[r2SCAN+D3(BJ)-ATM] C13H10N4O5 (space group C2), +1.5% biaxial strain in the (010) plane: average volume per atom = 9.8 Å3/atom; vs experimental value: unstrained C13H10N4O5 (C2): volume 9.89 Å³/atom (120 K, diffraction)
[PET-OMAD-S+D3(BJ) (machine-learned potential)] thoreaulite (Ta₂SnO₆), +1% uniaxial strain parallel to [010]: average volume per atom = 12.6 Å3/atom; vs experimental value: unstrained Ta2SnO6 (Cc): volume 12.85 Å³/atom (diffraction)
[GGA-PBEsol] PbCdS2 (space group P4/mmm): average volume per atom = 22.7 Å3/atom
[optB88-vdW] Ta₂MoO₈ (space group Cmm2, No. 35): average volume per atom = 13.9 Å3/atom
[GFN1-xTB (tight binding)] SiC (space group R3̄m, No. 166): average volume per atom = 11.7 Å3/atom; vs experimental value: SiC (R3m): volume 10.36 Å³/atom (diffraction)
[HSEsol] Ti₂MoGe₂ (space group P4/mbm, No. 127): average volume per atom = 15.0 Å3/atom
[TM] hexagonal TaB₂: average volume per atom = 9.1 Å3/atom; vs experimental value: volume 8.81 Å³/atom (diffraction)
[r2SCAN meta-GGA] Ag₅Li₃ (space group P4/mmm, No. 123), (110) in-plane biaxial strain of +0.5%: average volume per atom = 17.6 Å3/atom